DFT results

According to RPBE, layered LiCoO2 (R-3m) (+0.75% biaxial strain in the (0001) plane) (remark: without LO-TO splitting) has a highest optical phonon frequency at Γ of 551 cm⁻¹. When unstrained LiCoO2 (rhombohedral layered, R-3m) is measured, the highest zone-centre phonon is 595 cm⁻¹ (Raman spectroscopy). According to TPSS, HfNi2 (Fd-3m) (on the lattice of HfW2) has a maximum site-projected spin moment of 0.000 μB. According to PBEsol, lead difluoride (Fm-3m) (remark: without LO-TO splitting) has a highest optical phonon frequency at Γ of 251 cm⁻¹. In the lab, PbF2 (Fm-3m) shows a highest zone-centre phonon of 257 cm⁻¹ (300 K, Raman scattering). According to r2SCAN, antifluorite Mg2Sn (Fm-3m) (+3% biaxial strain in the (001) plane) has a DOS within ~0.2 eV of E_F of 0.048 states/eV per atom, an energy relative to the unstrained structure of 13.22 meV/atom and a mean in-plane stress σ_∥ (positive = tensile) of 2.595 GPa. At the LDA level, strontium monosilicide (Cmcm) shows a V/N of 25.9 Å³/atom. Measurements on it find a volume of 27.64 Å³/atom (diffraction). At the SCAN level, cubic zinc telluride shows a calculated band-gap energy of 1.66 eV. As measured, it has a band gap of 2.28 eV (cubic, 300 K, direct). At the LDA level, delafossite ScCuO2 (R-3m) (+3% isotropic strain within the (10-10) plane) shows a CBM effective mass of 0.71 m0. At the LDA level, cubic disodium sulfide (under biaxial strain of +3% in the (110) plane, other dimensions fixed) shows an energy relative to the unstrained structure of 9.284 meV/atom and a mean in-plane stress σ_∥ (positive = tensile) of 2.103 GPa. According to PBEsol, intermetallic Hf2Ni (I4/mcm) has an intrinsic resistivity at 300 K of 115.2 micro-ohm cm. According to rVV10, L10 PdAu (P4/mmm) (remark: doubtful) has a DOS within ~0.2 eV of E_F of 0.695 states/eV per atom. At the PBEsol level, the zirconium niobium carbide ZrNbC (R3m) shows a volumetric mass density of 7.149 g/cc, a mean NN distance of 2.205 angstrom, a unit-cell edge length a of 3.212 angstrom, a c-axis lattice parameter of 15.30 angstrom and a Nb-site bond length averaged over the 3 nearest neighbours of 2.168 angstrom. At the PET-OMAD-S+D3(BJ) (machine-learned potential) level, antifluorite diberyllium carbide (uniaxial [111] strain of +1.6%) shows an energy relative to the unstrained structure of 2.305 meV/atom and an applied uniaxial stress (σ > 0 for tension) of 6.935 GPa. According to LDA, B1 aluminium nitride has a V/N of 8.1 Å³/atom. When AlN (P63mc) is measured, the volume is 10.43 Å³/atom (diffraction). According to LDA, the sodium mercury iodide Na2HgI4 (P-42m) (in the unit cell of Ag2HgI4) has a calculated minimum direct band gap of 1.641 eV. At the PET-MAD-S 1.6+D3(BJ) (machine-learned potential) level, the barium mercury oxide BaHgO2 (R-3m) (-0.5% isotropic strain within the (0001) plane) shows a V/N of 23.4 Å³/atom. In experiments on unstrained BaHgO2 (P6322), the volume is 20.59 Å³/atom (diffraction). At the PBEsol level, rock-salt CaTe (Fm-3m) (remark: without LO-TO splitting) shows a highest optical phonon frequency at Γ of 163 cm⁻¹.